Calculated properties

r2SCAN predicts that rhodium-site iron in Rh₃W (space group No. 194) (1 out of 18) has a lattice constant a of 5.453 Å, a lattice constant c of 4.338 Å, a mean distance from the doped site to its 12 nearest neighbours of 2.684 Å and a change in volume per atom of -0.496 %.

r2SCAN gives Pt substituting for Cu in Pd5CuIn2 (space group Pbam) (1 in 4) a lattice constant a of 5.579 Å, a lattice constant b of 11.11 Å, a lattice constant c of 4.066 Å, a mean distance from the doped site to its 12 nearest neighbours of 2.827 Å and a change in volume per atom of 0.690 %.

r2SCAN predicts that CaSb (space group No. 189) has a lattice constant a of 8.395 Å and a lattice constant c of 6.449 Å.

r2SCAN predicts that tantalum-site zirconium in Au₅Ta (space group No. 38) (1 out of 6) has a lattice constant a of 4.831 Å, a lattice constant b of 2.868 Å, a lattice constant c of 15.23 Å, a mean distance from the doped site to its 12 nearest neighbours of 2.935 Å and a change in volume per atom of 0.721 %.

r2SCAN predicts that Ga₂Co₂Sr (space group No. 139) has a lattice constant a of 4.169 Å, a lattice constant c of 10.29 Å, a density of 6.405 g/cm³, a mean distance to the nearest neighbour of 2.526 Å and a shortest distance between two atoms of 2.330 Å.

r2SCAN gives Y₃Te₂Se (space group No. 139) a lattice constant a of 4.245 Å, a lattice constant c of 18.42 Å, a density of 6.011 g/cm³, a mean distance to the nearest neighbour of 2.880 Å and a shortest distance between two atoms of 2.737 Å.

r2SCAN predicts that Hf substituting for Zr in Ca4Zr3TaN8 (space group R-3m) (1 in 6) has a lattice constant a of 6.533 Å, a lattice constant c of 16.72 Å, a mean distance from the doped site to its 6 nearest neighbours of 2.234 Å and a change in volume per atom of -0.263 %.

r2SCAN predicts that indium-site cadmium in AISe (space group No. 166) (1 out of 7) has a lattice constant a of 3.969 Å, a lattice constant c of 19.76 Å, a mean distance from the doped site to its 6 nearest neighbours of 2.842 Å and a change in volume per atom of -0.438 %.

r2SCAN predicts that Sn substituting for Ga in CuGaW2O8 (space group C2/c) (1 in 4) has a lattice constant a of 9.285 Å, a lattice constant b of 11.41 Å, a lattice constant c of 4.940 Å, a mean distance from the doped site to its 6 nearest neighbours of 2.071 Å and a change in volume per atom of 1.742 %.

r2SCAN gives CuAl2-type NiTa₂ (space group No. 140) a lattice constant a of 6.190 Å, a lattice constant c of 4.839 Å, a density of 15.07 g/cm³, a mean distance to the nearest neighbour of 2.556 Å and a mean distance from Ni to its 10 nearest neighbours of 2.584 Å. In the lab, NiTa2 (I4/mcm) shows a = 6.197, c = 4.86 Å (diffraction).

r2SCAN gives nitrogen-site germanium in layered hexagonal MoMgN₂ (1 out of 16) a lattice constant a of 2.957 Å, a lattice constant c of 10.76 Å, a mean distance from the doped site to its 6 nearest neighbours of 2.342 Å and a change in volume per atom of 5.548 %.

PBEsol gives a 2D sheet of RhTeBr a lattice constant a of 3.771 Å, a lattice constant b of 5.206 Å and a height between the outermost atoms of 4.915 Å.

r2SCAN gives manganese-site platinum in MnSr₃N₃ (space group No. 63) (1 out of 4) a lattice constant a of 8.939 Å, a lattice constant b of 10.68 Å, a lattice constant c of 5.319 Å, a mean distance from the doped site to its 3 nearest neighbours of 2.152 Å and a change in volume per atom of 1.299 %.

r2SCAN predicts that Sn substituting for In (site 1 of 3) in In6GaSb7 (space group C2/m) (1 in 18) has a lattice constant a of 14.06 Å, a lattice constant b of 4.282 Å, a lattice constant c of 12.89 Å, a mean distance from the doped site to its 6 nearest neighbours of 3.050 Å and a change in volume per atom of 0.144 %.

r2SCAN predicts that magnesium-site thallium in PtMg₂ (space group No. 140) (1 out of 16) has a lattice constant a of 6.354 Å, a lattice constant c of 5.626 Å, a mean distance from the doped site to its 4 nearest neighbours of 2.862 Å and a change in volume per atom of 0.850 %.

r2SCAN predicts that manganese-site iron in a sheet of CoMn₂O₆ (1 out of 8) has a lattice constant a of 4.897 Å, a height between the outermost atoms of 1.897 Å, a mean distance from the doped site to its 6 nearest neighbours of 1.862 Å and a change in area per atom of -0.335 %.